{"formula": "CrMoTa4Ti4", "sg": "P-1", "xc": "r²SCAN", "atomic volume [A^3/atom]": 16.7}
{"formula": "PdY3Zn2", "sg": "P-3m1", "xc": "SOGGA", "atomic volume [A^3/atom]": 21.2}
{"formula": "KRbSe", "sg": "F-43m", "xc": "rSCAN", "atomic volume [A^3/atom]": 40.7}
{"formula": "Be3CdSe4", "sg": "P-43m", "xc": "LAK", "atomic volume [A^3/atom]": 20.6}
{"formula": "rhombohedral LAO", "sg": "R-3c", "xc": "HSE", "atomic volume [A^3/atom]": 10.8, "measured": "volume = 10.85 Å³/atom (diffraction)"}
{"formula": "K2PdSe2", "sg": "Immm", "xc": "PET-OMat-S (machine-learned potential)", "atomic volume [A^3/atom]": 28.0}
{"formula": "NaAgYInI6", "sg": "R3", "xc": "HSE", "atomic volume [A^3/atom]": 40.6}
{"formula": "BeTe (beryllium telluride)", "sg": "R-3m", "xc": "PBEsol+D3(BJ)", "atomic volume [A^3/atom]": 21.2}